Calculated properties

La4FeRu3Si4 in I-42m
functional: GGA-PBE
density of states within about 0.4 eV of the Fermi energy: 0.705 states/eV per atom

Fe7Co5Ni2 in Cmmm
functional: GGA-PBE
calculated VBM–CBM gap: 0.00 eV

BaPbSn2O6 in Amm2, (001)-plane biaxial strain: +1%, cell clamped out of plane
functional: r²SCAN
average electron effective mass: 0.24 m0

YHg in Pm-3m
functional: GGA-PBE
density of states within about 0.2 eV of the Fermi energy: 1.052 states/eV per atom
average band velocity magnitude at EF: 3.592 10⁵ m/s
arithmetic mean of the Voigt and Reuss shear moduli: 27.32 GPa
VRH-averaged elastic modulus E: 71.83 GPa
C11: 88.83 GPa
C12: 52.57 GPa

Sn3Si in P3m1, -1% biaxial strain in the (0001) plane
functional: SevenNet-0 (machine-learned potential)
atomic volume: 31.5 Å^3/atom

1T-chromium disulfide, +1.2% axial strain in the [1-100] direction
functional: rev-vdW-DF2
atomic volume: 16.8 Å^3/atom

cubic Laves phase Au2Na
functional: WC
density of states within about 0.2 eV of the Fermi energy: 0.228 states/eV per atom

wurtzite LiBr in P63mc
functional: PBE+D3(BJ)
atomic volume: 24.5 Å^3/atom
experimental value: LiBr (Fm-3m): volume = 20.81 Å³/atom (diffraction)